First-principles data

Formula	Space group	System	Theory	Remark	Result	observed
K2PbGeO4	C2	-	WC	-	formation energy -1.58 eV per atom	-
cubic TmHg	Pm-3m	-	DFT (r2SCAN)	doubtful: the average over energy may be far from the value at the Fermi level itself, and can even change the other way	density of states within about 0.2 eV of the Fermi level 3.998 states/eV per atom; mean Fermi velocity 1.136 10⁵ m/s; spin polarisation near the Fermi level -88.13 %	-
YSc2N3	Cmcm	-0.75% uniaxial strain along [010]	DFT (r2SCAN)	-	mean electron effective mass 0.40 electron masses	-
tetragonal ordered ZnS0.5Se0.5	P-4m2	-	PET-OMAD-S+D3(BJ) (machine-learned potential)	-	shear modulus (Hill average) 30.33 GPa; Young's modulus (Hill average) 80.07 GPa; elastic constant C11 124.8 GPa; elastic constant C12 36.01 GPa; elastic constant C13 61.75 GPa; elastic constant C33 97.61 GPa	-
rhombohedral ordered Na0.5Li0.5TaO3	R3	-	DFT-PBEsol	-	volume 11.3 Å³ per atom	-
rhombohedral NaCrSe2	R-3m	-	DFT (LDA)	doubtful: it includes the strain energy of another functional's geometry	formation energy -0.75 eV per atom	-
ZrPb3S8	-	two-dimensional (2D) nanosheet	DFT-PBE	-	lattice constant a 3.784 Å; lattice constant b 13.33 Å; mean distance to the nearest neighbour 2.647 Å; height between the outermost atoms 3.138 Å	-
rhombohedral LaGa2BO6	R32	-	hybrid DFT (HSE06)	-	computed band gap 2.76 eV	-
trigonal MgCd2O3	P-3m1	(0001) biaxial strain, ε_∥ = +2%, ε_⊥ = 0	MACE-MPA-0 (machine-learned potential)	-	energy relative to the unstrained cell 8.576 meV/atom; mean in-plane stress, positive in tension 5.378 GPa	-
cubic Na6SbAsO8	P23	-	DFT-PBEsol	-	formation energy -1.59 eV per atom	-
trigonal PbSi2CGe2	P3m1	-	DFT-PBE	-	elastic constant C33 162.0 GPa; elastic constant C44 42.82 GPa	-
yavapaiite-type BaGeP2O8	-	-	DFT-PBEsol	-	mean distance from the Ge site to its 6 nearest neighbours 1.877 Å	-
Cd3ZnSe2Te2	Cm	-2% uniaxial strain along [001]	HSE06@PBE	-	computed smallest direct gap 1.257 eV	-
ordered In0.5Ga0.5Se0.5Te0.5	-	two-dimensional (2D) nanosheet, biaxially strained in plane by +1.2%	AM05	-	hole mass (harmonic mean over directions) 0.213 m_e; energy relative to the unstrained cell 2.005 meV/atom; mean in-plane stress, positive in tension 0.704 N/m	-
monoclinic InPS2Te2	C2	-1% biaxial strain parallel to (001)	PBE+D3(BJ)	doubtful	lattice constant b 9.428 Å	-
GaP	Pa-3	-	PET-OMAD-S (machine-learned potential)	-	lowest optical phonon at the zone centre (negative if imaginary) 84.91 cm⁻¹	-
NiAs-type MnSe	P6_3/mmc	+3% biaxial strain parallel to (0001)	PBE+U	without LO-TO splitting	highest zone-center phonon frequency 215 cm⁻¹	-
monoclinic Mg4CuGaO6	P2/m	under 8 GPa pressure	DFT-PBEsol	-	computed band gap 0.41 eV	-
cubic ordered Ge0.125Si0.875	P-43m	-	DFT-PBEsol	-	density 2.734 g/cm³; mean distance to the nearest neighbour 2.364 Å; lattice constant a 5.469 Å; shortest distance from Si to another atom 2.359 Å	-
orthorhombic ordered Ta0.5Nb0.5O2	Cmmm	under 9 GPa pressure	SevenNet-0 (machine-learned potential)	-	volume 11.7 Å³ per atom	-
AgSbS2	R3m	-	DFT (r2SCAN)	-	formation energy -0.15 eV per atom	AgSbS2 (phase not stated): formation enthalpy = -103 kJ/mol (298 K, EMF)
IrCuAl2	P4/mmm	at 8 GPa	DFT-PBE	-	density of states within about 0.2 eV of the Fermi level 0.264 states/eV per atom; mean Fermi velocity 7.160 10⁵ m/s	-
orthorhombic MgFeO2	Pmmm	-0.5% biaxial strain parallel to (001)	DFT (LDA)	-	net magnetic moment 0.00 μB per atom	-
cubic LiNiAl2	Fm-3m	under 2 GPa pressure	DFT-PBE	-	density of states within about 0.2 eV of the Fermi level 0.247 states/eV per atom; mean Fermi velocity 9.361 10⁵ m/s	-
orthorhombic TiSiO4	Cmmm	+0.75% biaxial strain parallel to (001)	vdW-DF-cx	-	energy relative to the unstrained cell 1.432 meV/atom; mean in-plane stress, positive in tension 3.268 GPa	-
MoSeTe	-	two-dimensional (2D) nanosheet	DFT-PBE	-	lattice constant a 3.432 Å; mean distance to the nearest neighbour 2.611 Å; height between the outermost atoms 3.478 Å	-
cubic Hg2Nb2O7	Fd-3m	+0.5% biaxial strain parallel to (001)	HSE06+D3(BJ)-ATM	-	computed band gap 2.06 eV	unstrained Hg2Nb2O7 (Fd-3m): band gap = 1.8 eV
trigonal ZnGeN2	P3m1	-	PET-OMAD-S+D3(BJ) (machine-learned potential)	without LO-TO splitting	highest zone-center phonon frequency 777 cm⁻¹	ZnGeN2 (Pna21): highest zone-centre phonon = 785.9 cm⁻¹ (single crystal, polarized micro-Raman)
fcc Co	-	-	DFT-PBEsol	-	elastic constant C12 202.3 GPa; elastic constant C44 168.0 GPa; largest spin moment on one atom 1.581 μB; Poisson's ratio (Hill average) 0.295; longitudinal speed of sound in a polycrystal 6.566 km/s; transverse speed of sound in a polycrystal 3.543 km/s	C12 = 160 GPa (298 K), C44 = 92 GPa (298 K), Poisson's ratio = 0.337 (β (fcc), 298 K); Co (P63/mmc): longitudinal speed of sound = 5.88 km/s (293 K); Co (cubic close-packed (fcc), nanocrystalline, Fm-3m): ordered moment = 1.8 μB (film, 21.6 nm, for Co, 300 K, SQUID magnetometry); Co (fcc + hcp): transverse speed of sound = 2.98 km/s (polycrystal, cast, mixed 33% fcc and 67% hcp)
Ge2SSe	-	sheet, -1.2% biaxial strain in its plane	DFT-PBEsol	-	electron affinity 3.38 eV	-
S	P3221	-	HSE06@PBE	-	computed band gap 2.95 eV	S (orthorhombic, Fddd): band gap = 2.6 eV
hexagonal ordered Co2Sn0.5Ge0.5	P-6m2	-	DFT-PBEsol	-	volume 12.3 Å³ per atom	-